First-principles data

According to PET-OMAD-S (machine-learned potential), silicon carbide (R-3m) has an average volume per atom of 10.9 Å³/atom. Experimentally, SiC (R3m) has a volume of 10.33 Å³/atom (diffraction).
At the DFT (PBEsol) level, B3 aluminum phosphide shows a unit-cell parameter a of 5.471 angstrom, a D_calc of 2.351 g/cm3, a ⟨d_NN⟩ of 2.369 angstrom, a shortest bond length from Al to its first coordination sphere of 2.369 angstrom and a maximum distance from Al to its first-shell neighbors of 2.369 angstrom. As measured, AlP (F-43m) has a = 5.451 Å (sphalerite, 298 K) and a density of 2.38 g/cm³ (298 K).
At the PET-OMat-S+D3(BJ) (machine-learned potential) level, a sheet of BSb (remark: without LO-TO splitting) shows a highest optical phonon frequency at Γ of 703 cm⁻¹.
At the DFT (PBE) level, NiAs-type chromium arsenide (P63/mmc) shows a D(E) averaged from about 0.2 eV below to about 0.2 eV above E_F of 0.584 states/eV per atom, a spin polarisation in the vicinity of the Fermi level of 23.68 % and a highest spin moment of any atom of 2.232 Bohr magnetons. Experiment gives CrAs (MnP type, Pnma) an ordered moment of 1.7 μB (for Cr, double-helical magnetic order).
At the DFT (PBEsol) level, Nb3AlC2N2 (Cm) shows a formation energy of -0.58 eV atom⁻¹.
At the DFT (PBE) level, lithium cobalt oxide (P4/mmm) shows a D_calc of 4.937 g/cm3, a ⟨d_NN⟩ of 1.886 angstrom, a unit-cell parameter a of 2.954 angstrom, a c of 3.773 angstrom and a shortest Co–X distance (X any atom) of 1.886 angstrom. Experimentally, LiCoO2 (R-3m) has a density of 5.1 g/cm³.
According to PET-OMAD-S+D3(BJ) (machine-learned potential), Cs2Zn3N2Se (P6/mmm) (1.5 GPa) has an average volume per atom of 25.8 Å³/atom.
According to DFT (PBE), half-Heusler MnPtSn (F-43m) (remark: without LO-TO splitting) has a highest optical phonon frequency at Γ of 165 cm⁻¹.
At the DFT (PBE) level, a sheet of Pb2SSe (+1% uniaxial strain in its plane, at right angles to a shortest lattice vector) shows a unit-cell parameter a of 4.311 angstrom, a b-axis lattice constant of 4.418 angstrom, a ⟨d_NN⟩ of 2.760 angstrom, a geometric thickness (center to center of the outermost atoms) of 2.809 angstrom, a shortest bond length from S to its first coordination sphere of 2.701 angstrom and a maximum distance from S to its first-shell neighbors of 3.290 angstrom.
At the PBE+D3(BJ) level, ordered Ta0.25Nb0.75O2 (P2/m) shows an average volume per atom of 12.1 Å³/atom.
According to DFT (LDA), Cr2Cl5 (C2/c) has a magnetic moment of 1.00 μB/atom.
At the DFT (r2SCAN) level, ordered Ta0.5Nb0.5N (Cm) (-3% (010) biaxial strain) shows a D(E) averaged from about 0.4 eV below to about 0.4 eV above E_F of 0.455 states/eV per atom, an E(ε) − E(0) of 19.94 meV atom⁻¹ and a mean in-plane stress (negative in compression) of -7.277 GPa.